DFT results

Crystal & Symmetry & Case & Functional & Remark & Result & experimental value \\
\hline
Cl6MgScTl & P312 & - & vdW-DF2 & - & Voigt–Reuss–Hill shear modulus 8.56 GPa; E_VRH 22.55 GPa; elastic modulus C11 46.15 GPa; elastic modulus C12 21.90 GPa; elastic modulus C13 15.79 GPa & - \\
CsPbBr3 (cesium lead tribromide) & R-3c & (0001) in-plane biaxial strain of -1.5% & r²SCAN & without LO-TO splitting & top zone-centre optical mode 162 cm⁻¹ & - \\
CsCaCuSe2 & Cmme & - & PET-OMat-S (machine-learned potential) & - & ΔHf -1.14 eV per atom & - \\
2H-TaS2 & P63/mmc & +3% uniaxial strain along [11-20], other dimensions held & r2SCAN+D3(BJ) & without LO-TO splitting & top zone-centre optical mode 403 cm⁻¹ & unstrained TaS2 (2H, P63/mmc): highest zone-centre phonon = 404 cm⁻¹ (single crystal, 300 K, Raman spectroscopy) \\
MgS2SeTeZn3 & Amm2 & - & r²SCAN & - & ΔHf -0.92 eV per atom & - \\
Br4GaHg & P-1 & - & LDA & - & calculated bandgap energy 2.25 eV & - \\
GeIrV & F-43m & - & HSE & - & calculated minimum direct band gap 1.934 eV; orientationally averaged effective hole mass (harmonic average) 0.702 mₑ; Voigt–Reuss–Hill shear modulus 81.08 GPa; E_VRH 216.0 GPa; elastic modulus C11 296.8 GPa; elastic modulus C12 172.8 GPa & - \\
OSc3Sn & Pm-3m & - & GGA-PBEsol & - & ΔHf -1.63 eV per atom & - \\
AsAuSi & R3m & - & r2SCAN+SOC & - & ΔHf -0.09 eV per atom & - \\
CoGe2 (cobalt digermanide) & Pnnm & - & optPBE-vdW & - & ΔHf -0.04 eV per atom & - \\
MoN6W5 & P3m1 & - & rMS-RPBEl & - & mean density of states in a window of roughly ±0.4 eV centred on EF 0.664 states/eV per atom & - \\
CSi6Sn & P3m1 & at p = 5 GPa & HSE & without LO-TO splitting & top zone-centre optical mode 640 cm⁻¹ & - \\